tetradymite-type Sb2SeTe2 (R-3m), +2.25% shear strain between [11-20] and [0001] by PBE+D3(BJ) → minimum optical phonon frequency ω_min at the Γ point (imaginary modes negative) 46.92 cm-1
half-Heusler ErNiBi (#216) by DFT (PBEsol) → density of electronic states g(E) within roughly 0.2 eV on either side of the Fermi level 1.785 states/eV per atom, average Fermi velocity 0.996 10⁵ m/s, spin polarisation near the Fermi level -82.01 %, largest local spin magnetic moment μ_spin 2.596 μB
VNbO4 (Pc) by SCAN (remark: doubtful: it includes the strain energy of another functional's geometry) → E_f -2.88 eV/atom
tetragonal spinel CoV2O4 by PBE+U → E_f -2.23 eV/atom
InGa4P3Sb2 (#8), in the InGa4As3Sb2 lattice by DFT (PBEsol) → average nearest-neighbor distance 2.490 Å, average distance from the P site to its 4 nearest neighbors 2.493 Å
K4VBi2 (#63) by DFT (PBE) → lattice parameter along the a axis 6.364 Å, lattice constant b 10.56 Å, cell length c 17.84 Å
ZnSiO3 (Cm), -2% biaxial strain in the (001) plane by DFT (PBEsol) → volume 9.7 A^3/atom; vs lab value: unstrained ZnSiO3 (C2/c): volume 11.05 Å³/atom (diffraction)
HgSnSeTe (P4/mmm) by PET-MAD-S 1.6 (machine-learned potential) (remark: without LO-TO splitting) → ω_max(Γ) 113 cm-1